Task: estimate the PBEsol result for Y2CoN2 (I4/mmm).
Answer: bulk modulus 156 GPa

Task: estimate the r2SCAN+U result for La1 O6 Ru1 Ti1 (P312).
Answer: bulk modulus 149 GPa

Q: What does r2SCAN give for WC-type NbN (P6̄m2)?
A: The bulk modulus is 332 GPa.
Measurements on NbN (hexagonal epsilon-NbN, P63/mmc) find a bulk modulus of 373.3 GPa (ceramic, 300 K, ultrasonic interferometry).

Q: What does r2SCAN give for Fe4 Ga1 S8 (F4̄3m)?
A: The bulk modulus is 70 GPa.

Q: What does r2SCAN give for B2 Fe2 Ru1 Y1 (R3̄m)?
A: The bulk modulus is 178 GPa.

Task: estimate the r2SCAN result for Mo1 Si1 (Pm3̄m).
Answer: bulk modulus 225 GPa

Q: What does PBEsol give for B2 Be19 C9 (P6₃mc)?
A: The bulk modulus is 205 GPa.

Q: What does r2SCAN give for Li1 O4 Re1 (F4̄3m)?
A: The bulk modulus is 23 GPa.

Q: What does r2SCAN give for P2 Sn1 Zn1 (P4̄2c)?
A: The bulk modulus is 74 GPa.
When P2 Sn1 Zn1 (chalcopyrite, I-42d) is measured, the bulk modulus is 69.4 GPa (298 K).

Task: estimate the r2SCAN result for B8 Nb3 Ti1 (P6/mmm).
Answer: bulk modulus 289 GPa

Task: estimate the r2SCAN+rVV10 result for GeSb2Po2Te2 (R-3m).
Answer: bulk modulus 38 GPa

Q: What does r2SCAN give for Ag1 O1 Sb1 Th1 (P4/nmm)?
A: The bulk modulus is 101 GPa.

Task: estimate the r2SCAN+rVV10 result for InSe (C2/m).
Answer: bulk modulus 14 GPa
Experimentally, InSe (R3m) has a bulk modulus of 34.6 GPa (the Reuss average, a lower bound, from the elastic constants).

Task: estimate the r2SCAN+rVV10 result for 1T-ZrS2 (P-3m1).
Answer: bulk modulus 37 GPa
When it is measured, the bulk modulus is 32.7 GPa (powder, synchrotron XRD without pressure medium).

Q: What does r2SCAN give for Ca2 H6 Ni1 (I4/mmm)?
A: The bulk modulus is 68 GPa.

Task: estimate the r2SCAN+rVV10 result for As3 In4 P1 (P4̄3m).
Answer: bulk modulus 63 GPa

Task: estimate the r2SCAN result for Be5 Mg1 Mn3 Nb3 (P3m1).
Answer: bulk modulus 112 GPa

Q: What does r2SCAN give for C1 Hf1 V2 (P4/nmm)?
A: The bulk modulus is 172 GPa.

Q: What does r2SCAN give for Hf3Fe2CuSn3 (P-62m)?
A: The bulk modulus is 124 GPa.

Q: What does r2SCAN+U give for Ba3 Mo2 O7 (I4/mmm)?
A: The bulk modulus is 131 GPa.

Task: estimate the r2SCAN result for Ag4 Cd1 Cs2 F26 Fe6 (C2/m).
Answer: bulk modulus 44 GPa

Q: What does r2SCAN give for Co2 La1 Ni3 (Pmma)?
A: The bulk modulus is 122 GPa.

Task: estimate the r2SCAN+U result for Cr5 Nb2 O18 W2 (P4̄2₁m).
Answer: bulk modulus 232 GPa

Q: What does r2SCAN+rVV10 give for AgMg2AlSe4 (I-42m)?
A: The bulk modulus is 55 GPa.